Simulation summary

RbSn2PCl6 (P4/mmm), +2.4% biaxial strain in the (100) plane | SCAN | density of states within about 0.2 eV of the Fermi energy 1.438 states/eV per atom
N3NbZr2 (C2/m) | GGA-PBE | density of states within about 0.4 eV of the Fermi energy 0.383 states/eV per atom | energy relative to the Immm ordering -2.337 meV per atom
Cd5ZnS6 (P3m1), +1% biaxial strain in the (0001) plane | GGA-PBEsol | lowest q = 0 optical phonon frequency ν_opt (minus sign if imaginary) 27.06 1/cm
Br2OSr2 (Cmmm) | r²SCAN | m_e* 0.46 m0
smithsonite (ZnCO3) (R-3c), -3.6% uniaxial strain along [0001], other dimensions held | HSE06@PBE | calculated minimum direct band gap 6.986 eV
InN (indium nitride), -3% biaxial strain in the (10-10) plane | PBE+D3(BJ) | total energy per atom referenced to zero strain 19.00 meV per atom | mean in-plane stress σ_∥ (positive = tensile) -6.368 GPa
ordered Mg0.2Zn0.8S (I-4m2) | DFT-LDA | elastic stiffness constant C13 66.73 GPa | elastic stiffness constant C33 108.3 GPa | elastic stiffness constant C44 42.94 GPa | Poisson's ratio (Hill) 0.324 | speed of sound (longitudinal, polycrystalline) 5.678 km/s | transverse sound velocity v_t of the polycrystalline aggregate 2.900 km/s
CK6Se (P-6m2), at 12 GPa | GGA-PBEsol | calculated band gap 0.00 eV
1T-niobium ditelluride (P-3m1), +1.12% shear strain between [1-100] and [0001] | optB88-vdW | calculated band gap 0.00 eV [measured: unstrained NbTe2 (C2/m): band gap 0 eV (a metal, no gap)]
orthorhombic MgGeN2 (Pna21) | GGA-PBE | calculated minimum direct band gap 2.635 eV [measured: MgGeN2 (Pna21): band gap 4.28 eV (film, optical transmittance)]
GeO4Ti (Cmmm), on the lattice of GeSiO4 | GGA-PBEsol | calculated band gap 1.48 eV
cubic Laves phase MgZn2, started as Fd-3m | revTPSS | density of states within about 0.2 eV of the Fermi energy 0.229 states/eV per atom
orthorhombic zinc germanium nitride | MACE-MPA-0 (machine-learned potential) | relative energy vs. the P21/c polymorph -63.31 meV per atom
Zn2HgTe3 (Imm2) | PET-OMat-S (machine-learned potential) | lowest q = 0 optical phonon frequency ν_opt (minus sign if imaginary) 30.87 1/cm
Pb2HfSnO6 (P4mm), at 10 GPa | GGA-PBE | volume per atom 13.5 A^3/atom
KAlZr2O6 (P4/mmm) | HSE06@PBE | calculated band gap 1.29 eV
HfSeTe (P-6m2), -1% biaxial strain in the (0001) plane | rev-vdW-DF2 (remark: doubtful) | density of states within about 0.2 eV of the Fermi energy 0.361 states/eV per atom
L12 Co3Nb (Pm-3m), -1% biaxial strain in the (001) plane | GGA-PBEsol | density of states within about 0.2 eV of the Fermi energy 0.928 states/eV per atom | Fermi velocity averaged over the Fermi surface 2.737 10⁵ m/s | total energy per atom referenced to zero strain 2.943 meV per atom | mean in-plane stress σ_∥ (positive = tensile) -4.101 GPa
N3Nb2V (C2/m), +3% biaxial strain in the (001) plane | r²SCAN | density of states within about 0.4 eV of the Fermi energy 0.276 states/eV per atom | total energy per atom referenced to zero strain 34.18 meV per atom | mean in-plane stress σ_∥ (positive = tensile) 17.59 GPa
IrCu2Al6 (P2/m), at 8 GPa | r²SCAN | volume per atom 15.4 A^3/atom
MoNiO6Pb2 (I4/m) | r²SCAN | largest local magnetic moment (spin contribution) 1.680 μB
Cd2O7PV (P21) | PBE+U | lattice parameter a 4.844 Å | lattice constant b 11.00 Å | c 5.762 Å | β (conventional cell) 97.40 degrees
GeMg2O6Ti (R3) | HSEsol | calculated band gap 4.70 eV
h-BN (P63/mmc), -0.8% uniaxial strain along [1-100] | DFT-LDA | total energy per atom referenced to zero strain 1.517 meV per atom | applied uniaxial stress (σ > 0 for tension) -6.941 GPa